Computed values

At the DFT-PBEsol level, Fe₇Al (space group I4/mmm, tetragonal) (ε_biax = +3.6% in the (001) plane) shows a net magnetic moment μ of 1.9 μB per atom.
According to AM05, cubic SnTiO3 (space group Pm-3m) (started as Pmmm) has an average volume per atom of 12 A^3/atom.
At the PBEsol+DMFT level, Pd₂Ag₃ (space group R3̄m, rhombohedral) shows a max. long-lived d moment (PM state) of 0.019 Bohr magnetons, a largest instantaneous d-shell moment m_inst of 0.597 Bohr magnetons and a QP mass enhancement of 1.032.
At the DFT-PBEsol level, Sn₅Ge₂Pb₃ (space group R3m, rhombohedral) shows an average volume per atom of 34 A^3/atom.
According to rVV10, CO2 (space group Cmce) (at 0.5 GPa) has a VRH shear modulus G of 5.89 GPa, a VRH-averaged elastic modulus E of 15.47 GPa and a Poisson's ratio (Voigt–Reuss–Hill average) of 0.313. Experimentally, CO2 (Pa-3) at ambient pressure has a Poisson's ratio of 0.26 (80 K). Experimentally, CO2 (solid, Pa-3) at ambient pressure has a Young's modulus of 13.12 GPa (80 K).
According to DFT-PBEsol, K₂NiPbO₄ (space group P2/m, monoclinic) (AFM, alternating (100) planes) has an average volume per atom of 14 A^3/atom.
At the DFT-PBEsol level, AgPbBi₂Te₄ (space group P2/m, monoclinic) (external pressure of 2 GPa) shows an average volume per atom of 29 A^3/atom.
At the optB88-vdW level, PdTe (space group P63mc) shows a formation enthalpy of 0.0 eV per atom. When PdTe (P63/mmc) is measured, the formation enthalpy is -39 kJ/mol, or -0.2 eV/atom (298 K).
According to optB86b-vdW, aluminum diboride (space group P6/mmm, hexagonal) has an average DOS within approximately ±0.2 eV of the Fermi level of 0.125 states/eV per atom.
At the DFT-r2SCAN level, tin carbide (space group P3m1, trigonal) shows an average volume per atom of 16 A^3/atom.
According to WC, Y₂FeAu (space group P4/mmm, tetragonal) (ε_biax = +1.5% in the (001) plane) (remark: doubtful) has an energy difference ΔE with respect to the unstrained lattice of 3.508 meV per atom.
According to SevenNet-0 (machine-learned potential), MgRuCo₂C (space group P4/mmm, tetragonal) (ε_biax = +1.5% in the (001) plane) has an energy difference ΔE with respect to the unstrained lattice of 4.935 meV per atom and a mean in-plane stress σ∥ (positive = tensile) of 4.349 GPa.
According to DFT-r2SCAN, Y5CoHg4 (space group P4/mmm) (at 1 GPa) has an average volume per atom of 24 A^3/atom.
At the AM05 level, BaSbAs (space group P2₁/m, monoclinic) (remark: doubtful: it includes the strain energy of another functional's geometry) shows a formation enthalpy of -0.8 eV per atom.
At the DFT-PBEsol level, AgZnIn₂ (space group R3̄m, rhombohedral) (ε_biax = -2.4% in the (0001) plane) shows an average volume per atom of 19 A^3/atom.
At the DFT-r2SCAN level, MgSc₂ZrO₆ (space group R3, rhombohedral) (remark: doubtful: two programs disagree under PBEsol) shows an average electron effective mass of 2.11 m0.
According to r2SCAN+D3(BJ), Ge₂O₃H₂ (space group R3̄, rhombohedral) has a median of the energy distribution of optical transitions of 10.49 eV.
At the DFT-HSE06 level, Ge₂HfCl₇F (space group Cm, monoclinic) shows an average electron effective mass of 0.65 m0.
According to MS-PBEl, Ga₇P₂AsSb₄ (space group R3m, rhombohedral) (remark: doubtful: it includes the strain energy of another functional's geometry) has a formation enthalpy of -0.2 eV per atom.
At the r2SCAN+rVV10 level, tin monoxide (space group Pmn2₁, orthorhombic) (under biaxial strain of -1.5% in the (100) plane, other dimensions fixed) shows a computed band gap of 1.5 eV. Experimentally, unstrained SnO (P4/nmm) has a band gap of 0.7 eV (indirect, optical absorption).
At the PET-MAD-S 1.6 (machine-learned potential) level, Ba₂SnTiO₆ (space group Fm3̄m, cubic) (-4.5% [110] uniaxial strain) shows an average volume per atom of 13 A^3/atom.
According to DFT-r2SCAN, Ba₂LuBiAu₂Te₆ (space group C2/m, monoclinic) (remark: doubtful: it includes the strain energy of another functional's geometry) has a formation enthalpy of -1.1 eV per atom.
At the TASK level, KAgO₂ (space group Pmmm, orthorhombic) (under biaxial strain of -3% in the (001) plane, other dimensions fixed) shows a harmonic mean of the directional hole effective masses of 1.775 m0.
According to GAM, technetium hexafluoride (space group R3̄, rhombohedral) (remark: doubtful: a missing or small moment may come from starting with too little spin, or none) has an average DOS within approximately ±0.2 eV of the Fermi level of 1.751 states/eV per atom.
According to DFT-r2SCAN, CaCuO₂ (space group P2₁/m, monoclinic) (external pressure of 2 GPa) has a cell parameter a of 3.460 angstrom, a unit cell dimension b of 4.388 angstrom, a lattice constant c of 6.659 angstrom, a D_calc of 4.633 g/cm³, a mean NN distance of 1.949 angstrom and a minimum first-shell distance around Cu of 1.844 angstrom.
According to DFT-r2SCAN, PtNi₇ (space group P6̄m2, hexagonal) (ε_biax = +2.4% in the (0001) plane) has an average volume per atom of 12 A^3/atom.
According to SG4, c-titanium disulfide (shear strain of +3.38% between the [001] and [110] directions) has an energy difference ΔE with respect to the unstrained lattice of 2.698 meV per atom and a shear stress component of 1.381 GPa.
According to DFT-PBEsol, BaLaMn₂S₅ (space group P4/mmm, tetragonal) (ε_biax = -1.5% in the (001) plane) has an average volume per atom of 21 A^3/atom.
According to LDA+U, gamma-CuBr (space group F-43m) has a bulk modulus B of 57 GPa. Experimentally, CuBr (F-43m) has a bulk modulus of 38.7 GPa.
At the DFT-PBEsol level, famatinite Cu₃SbS₄ (space group I4̄2m, tetragonal) (+0.5% [001] uniaxial strain) shows an average DOS within approximately ±0.2 eV of the Fermi level of 0.252 states/eV per atom, an energy difference ΔE with respect to the unstrained lattice of 0.055 meV per atom and a σ (uniaxial, tension positive) of 0.230 GPa.
According to DFT-PBEsol, NbMoCdC (space group P3̄m1, trigonal) has a formation enthalpy of -0.2 eV per atom.
According to r2SCAN+rVV10, Ir₂Ni (space group P3̄m1, trigonal) (ε_biax = +0.75% in the (112̄0) plane) has an average volume per atom of 13 A^3/atom.